Computed values

formula  symmetry  case  method  remark  result  experiment
PbCdSe2  R3m  on the lattice of HgCdSe2  HISS+SOC  -  calculated energy band gap 1.04 eV  -
Al2AsSb  R3m  uniaxial strain ε = +1% along [0001]  MVS  -  calculated energy band gap 1.45 eV  -
GaBr2I  P63/mmc  -  DFT (PBEsol)  -  volume per atom 38.7 Å3/atom  -
ScZr2N3  P-3m1  -  r2SCAN meta-GGA  -  phonon-induced electrical resistivity parallel to the basal plane at 300 K 15.75 micro-ohm cm; c-axis electron-phonon resistivity at 300 K 21.69 micro-ohm cm; electron-phonon coupling constant λ 0.623; mean free path of electrons at 300 K 6.294 nm  -
isoferroplatinum (FePt3)  -  -  r2SCAN+rVV10  not the ground state  total magnetic moment per atom 1.18 μ_B/atom  Fe0.25Pt0.75 (alloy, Fm-3m): saturation moment per atom 0.94 μB (4.2 K, magnetization)
Ca2SnTe3  Immm  -  HSE06 hybrid DFT  -  calculated energy band gap 1.54 eV  -
CuNiZn2  P4/mmm  -  r2SCAN meta-GGA  -  density 8.761 g/cc; mean NN distance 2.523 Å; lattice parameter along the a axis 3.799 Å; c 3.322 Å; mean Cu-site bond distance (CN = 8) 2.523 Å  -
Zn2SbBr  I-42d  -  r2SCAN meta-GGA  -  calculated lowest direct band-gap energy E_dir 1.474 eV  -